We ran DFT (PBEsol) on hafnium titanium silicide (HfTiSi) (I4/mmm) and found that its formation energy is -0.78 eV/atom. We ran SevenNet-0 (machine-learned potential) on BiFe2SbO8 (Immm) (+0.8% uniaxial strain along [100]) and found that its energy relative to the unstrained cell is 0.476 meV/atom and its uniaxial stress, positive in tension is 1.569 GPa. When wurtzite beryllium telluride (at 2 GPa) is calculated with GFN1-xTB (tight binding) (remark: without LO-TO splitting), the highest zone-center phonon frequency is 672 cm-1. As measured, BeTe (F-43m) has a highest zone-centre phonon of 461 cm⁻¹ (film, Raman scattering). We ran DFT (PBEsol) on magnesium zinc sulfide (MgZn2S3) (P-3m1) and found that its elastic constant C33 is 168.0 GPa, its elastic constant C44 is 48.77 GPa, its Poisson's ratio (Hill average) is 0.265, its longitudinal speed of sound in a polycrystal is 6.152 km/s, its transverse speed of sound in a polycrystal is 3.479 km/s and its elastic Debye temperature is 453.9 K. When the Ca-Cu-Sn compound CaCu2Sn2 (C2/m) (-1% uniaxial strain along [001]) is calculated with BLYP, the density of states within about 0.2 eV of the Fermi level is 0.429 states/eV per atom. We ran AM05 on tantalum palladium sulfide (TaPdS2) (P-6m2) (on the lattice of VPdS2) and found that its calculated band gap is 0.00 eV. We ran DFT (PBEsol) on zirconium palladium oxide (ZrPd2O6) (P-31m) (+0.5% uniaxial strain along [1-100]) and found that its energy relative to the unstrained cell is 0.180 meV/atom and its uniaxial stress, positive in tension is 1.036 GPa. When Au2Al2SSe3 (C2) is calculated with DFT (PBEsol) (remark: without LO-TO splitting), the highest zone-center phonon frequency is 379 cm-1. We ran DFT (PBEsol) on potassium rubidium niobium oxide (K2RbNbO4) (I-4) and found that its volume is 22.2 Å³/atom. When beryllium manganese selenide (BeMn3Se4) (R3m) is calculated with r2SCAN+rVV10 (remark: not the ground state), the net magnetic moment is 1.88 μB/atom. We ran DFT (r2SCAN) on sodium indium sulfide (NaInS2) (I-42d) and found that its density is 3.163 g/cm³, its mean distance to the nearest neighbour is 2.546 Å, its lattice constant a is 6.473 Å, its lattice constant c is 10.12 Å and its mean distance from the Na site to its 4 nearest neighbours is 2.774 Å. When platinum telluride (PtTe5) (Cmmm) (at 1.5 GPa) is calculated with r2SCAN+rVV10, the density of states within about 0.2 eV of the Fermi level is 0.307 states/eV per atom. We ran DFT (PBEsol) on the Zr-Co-Sn compound Zr2Co2Sn (Cmmm) and found that its density of states within about 0.2 eV of the Fermi level is 0.910 states/eV per atom, its shear modulus (Hill average) is 50.38 GPa, its Young's modulus (Hill average) is 134.2 GPa, its Poisson's ratio (Hill average) is 0.332, its longitudinal speed of sound in a polycrystal is 4.943 km/s and its transverse speed of sound in a polycrystal is 2.482 km/s. We ran OFR2 on zirconium monogermanide (Cmcm) (-3% biaxial strain in the (001) plane) and found that its density of states within about 0.2 eV of the Fermi level is 0.342 states/eV per atom, its mean Fermi velocity is 4.174 10⁵ m/s, its energy relative to the unstrained cell is 25.23 meV/atom and its mean in-plane stress, positive in tension is -7.451 GPa. We ran DFT (LDA) on the Zr-Cu-Sn compound Zr2CuSn (P4/mmm) and found that its density of states within about 0.2 eV of the Fermi level is 0.828 states/eV per atom and its mean Fermi velocity is 3.520 10⁵ m/s. We ran rVV10 on InGe2SbSe5 (P3m1) (remark: without LO-TO splitting) and found that its highest zone-center phonon frequency is 212 cm-1. When barium calcium beryllium antimonide (BaCaBeSb2) (Cmc21) (at 2 GPa) is calculated with r2SCANh+SOC, the volume is 28.7 Å³/atom. When the In-Sc compound InSc (P4/mmm) is calculated with optPBE-vdW, the resistivity times mean free path, ρλ (along c) is 15.02 10⁻¹⁶ Ω m². When Zn2Mg2OTe3 (Cm) is calculated with B3LYP, the calculated smallest direct gap is 1.089 eV. When ordered AlP0.5Sb0.5 (Pmc21) (at 4 GPa) is calculated with PET-MAD-S 1.6 (machine-learned potential), the volume is 23.4 Å³/atom. When Ga6Se5S (P3m1) (at 6 GPa) is calculated with HSE06+D3(BJ), the lowest optical phonon at the zone centre (negative if imaginary) is 32.07 cm⁻¹. We ran WC on the Sr-Ca-Pd-Ga compound SrCaPd2Ga2 (P-3m1) (on the lattice of SrCaAu2Ga2) and found that its density of states within about 0.2 eV of the Fermi level is 0.648 states/eV per atom. When hcp aluminum is calculated with AM05, the calculated band gap is 0.00 eV. In experiments on Al (phase not stated), the band gap is 0 eV (a metal, no gap). We ran DFT (r2SCAN) on SrMgZn2 (R-3m) (on the lattice of SrMgCu2) and found that its resistivity times mean free path, ρλ (in the basal plane) is 10.34 10⁻¹⁶ Ω m² and its resistivity times mean free path, ρλ (along c) is 20.83 10⁻¹⁶ Ω m². When AlGa5P2As4 (R3) (+2.4% uniaxial strain along [1-100]) is calculated with DFT (r2SCAN), the volume is 22.2 Å³/atom. We ran DFT (PBEsol) on BeZn3Te4 (R3m) (+6.75% shear strain between [1-100] and [0001]) and found that its static dielectric constant is 10.8. When the Ca-Au-Zn-Sn compound CaAuZn2Sn (Fmm2) is calculated with rev-vdW-DF2, the volume is 22.0 Å³/atom. We ran DFT (r2SCAN) on GaAlAu4Mg2Ca2 (C222) (-1.5% biaxial strain in the (010) plane) (remark: doubtful) and found that its density of states within about 0.2 eV of the Fermi level is 0.394 states/eV per atom. When cobalt silicide (Co5Si) (Cmmm) is calculated with DFT (r2SCAN) (remark: doubtful), the formation energy is -0.11 eV/atom. When In2ZnGeN4 (Pm) is calculated with MACE-MPA-0 (machine-learned potential), the volume is 14.0 Å³/atom. When La3O4I (P4/mmm) is calculated with DFT (r2SCAN), the mean electron effective mass is 1.69 m_e. When the Pd-Pt-Sn compound PdPtSn4 (P4/mmm) is calculated with DFT (PBEsol), the formation energy is -0.46 eV/atom.